Calculated properties

- NaIrS<sub>2</sub> in P6<sub>3</sub>/mmc: r2SCAN optical dielectric constant calculated with r2SCAN 8.48
- CuSe in F-43m: r2SCAN+rVV10 volume per atom 19.9 Å³/atom [expt.: CuSe (P63/mmc): volume 19.31 Å³/atom (diffraction)]
- LuCuZnIn in F-43m: r2SCAN calculated bandgap energy 0.00 eV
- MgNiAs in F-43m: r2SCAN net magnetic moment μ 0.00 μ_B/atom
- TiCu<sub>2</sub>P in Cmcm: r2SCAN with the coupling to phonons linear specific heat coefficient at the r2SCAN level 8.48 mJ/(mol K²)
- Ba2MgCdTe4 in Pmc21, temperature: 300, bands: hse06, carriers: electrons, doping: 19: strained cells' stresses (r2SCAN) longitudinal modulus used as AMSET input 47 GPa
- SnPo<sub>2</sub> in P-3m1: r2SCAN D<sub>calc</sub> 8.64 g/cm^3, E<sub>compound</sub> − E<sub>competing</sub> phases 55 meV atom⁻¹, atomization energy per atom 2.58 eV per atom, DOS at E<sub>F</sub> 0.56 per eV per atom
- B<sub>2</sub>S<sub>3</sub> in P2<sub>1</sub>/c: r2SCAN+rVV10 with independent particles and HSE06's gap ion-clamped dielectric constant within the independent-particle approximation (IPA) 4.78, reciprocal dispersive power 12.3, polarization anisotropy of the absorption onset 0.12 eV, maximum theoretical power conversion efficiency (PCE) of a solar absorber layer 500 nm thick 0.9 %, optical absorption coefficient α at 589 nm 0.00 per μm
- TiRhAu<sub>2</sub> in Pmmn: r2SCAN volume per atom 15.8 Å³/atom
- P<sub>5</sub>S in Pm: HSE06 calculated bandgap energy 1.14 eV
- NaSr<sub>3</sub>Mg<sub>4</sub>Rh<sub>2</sub> in Pm: r2SCAN net magnetic moment μ 0.00 μ_B/atom
- PtCu<sub>4</sub>Al<sub>2</sub> in C2/m: r2SCAN calculated bandgap energy 0.00 eV
- Ga<sub>2</sub>Te<sub>3</sub> in Cc: HSE06 calculated minimum vertical gap between the valence and conduction bands 1.58 eV, calculated band gap with SOC 1.17 eV [expt.: Ga2Te3 (sphalerite, F-43m): band gap 1.35 eV (298 K)]
- La<sub>2</sub>O<sub>2</sub>(CN<sub>2</sub>) in Cmce: r2SCAN electronic dielectric constant 4.33, lowest Γ-point optical vibrational wavenumber 104 cm-1, maximum phonon frequency ω<sub>max</sub> at Γ (with NAC) 2059 cm-1, mean infrared-active phonon frequency 181 cm-1
- NaCa in Pm-3m: r2SCAN net magnetic moment μ 0.00 μ_B/atom
- rock-salt CuCl: r2SCAN (S²σ)_max for electron doping along the highest-PF axis (CRTA, τ = 10 fs, T = 600 K) 21.0 μW/(cm K²), (S²σ)_max for hole doping along the highest-PF axis (CRTA, τ = 10 fs, T = 600 K) 152.8 μW/(cm K²), conductivity mass for p-type doping of 10²¹ cm⁻³ at 600 K 1.24 m₀, Fermi surface complexity factor at a hole concentration of 10²¹ cm⁻³ and 600 K 16.1
- ScIr<sub>2</sub>Si<sub>2</sub> in I4/mmm: isotropic Eliashberg theory in PBEsol superconducting T<sub>c</sub> within the isotropic approximation to Eliashberg theory 0.1 K
- Li<sub>3</sub>PdHF<sub>2</sub> in P4mm: r2SCAN formation enthalpy -1.91 eV per atom
- LaOI in P4/nmm: r2SCAN, of the electrons alone, at long wavelengths refractive index 2.068, linear birefringence 0.168
- RaBaNi<sub>2</sub>O<sub>6</sub> in P-6m2: r2SCAN absolute Raman efficiency of the dominant line at wavenumbers greater than 50 cm⁻¹ 1167.6 10⁻⁹ per cm and steradian, differential Raman cross-section per unit volume summed over all non-LO lines above 50 cm⁻¹ 3340.4 10⁻⁹ per cm and steradian, area of the most intense Raman band as a percentage of the total spectral area 35 %, highest Γ-point phonon frequency without LO–TO splitting 644 cm-1
- Ba<sub>5</sub>In<sub>3</sub>Ga<sub>2</sub>Bi in P-6m2: r2SCAN volume per atom 34.4 Å³/atom
- UO<sub>2</sub>F<sub>2</sub> in R-3m: r2SCAN volume per atom 16.6 Å³/atom [expt.: volume 16.03 Å³/atom (diffraction)]
- NaBF4 in I-42m: DD-r2SCANH offset of the lowest direct gap above the band gap computed with DD-r²SCANH 0.57 eV
- LaFeO<sub>4</sub> in I4<sub>1</sub>/amd: r2SCAN+U DOS effective mass of electrons m<sub>de</sub> 3.46 m₀, minimum CB to CB+1 separation ΔE<sub>min</sub> around the CBM 0.00 eV, smallest principal value of the conduction-band effective mass tensor 2.04 m₀, electron effective mass in the heaviest direction 3.23 m₀, vertical energy gap from the conduction band edge to the next band up 0.00 eV, hole DOS mass 1.11 m₀